- Ge2SSeTe2 in P3m1: vdW-DF-cx cell volume per atom 24.7 Å3/atom
- orthorhombic NbRuIrCo in Pmmm, no. 47: DFT-r2SCAN cell volume per atom 13.8 Å3/atom
- YAu2Cd in Fm-3m: PET-OMat-S (machine-learned potential) cell volume per atom 21.2 Å3/atom
- tetragonal MnPb₂ in I4/mcm, no. 140: DFT (LDA) (remark: not the ground state) cell volume per atom 21.6 Å3/atom
- In4AsP3 in Cm: DFT-PBEsol cell volume per atom 26.1 Å3/atom
- monoclinic Ga₂S₂Te in Cc, no. 9, +3% uniaxial strain along [100]: DFT-PBEsol cell volume per atom 25.6 Å3/atom
- tetragonal MgGa₂SiN₄ in I4̄2m, no. 121, at 3 GPa: DFT-r2SCAN cell volume per atom 10.8 Å3/atom
- rutile SnO₂: r2SCAN-L cell volume per atom 12.2 Å3/atom [measured: volume = 11.97 Å³/atom (diffraction)]
- tetragonal HfNi₂Si₂ in I4/mmm, no. 139: HSE12s cell volume per atom 13.3 Å3/atom
- tetragonal Ba₂HfS₂Se₂ in I4/mmm, no. 139, -1.2% biaxial strain in the (001) plane: DFT-HSE06 cell volume per atom 28.3 Å3/atom
- TiSe2 in P63mc, -1.6% biaxial strain in the (0001) plane: rVV10 cell volume per atom 22.4 Å3/atom [measured: unstrained TiSe2 (P-3m1): volume = 21.60 Å³/atom (diffraction)]
- rhombohedral Ga₄AlP₂As₃ in R3m, no. 160, +1.5% biaxial strain in the (0001) plane: DFT-r2SCAN cell volume per atom 22.3 Å3/atom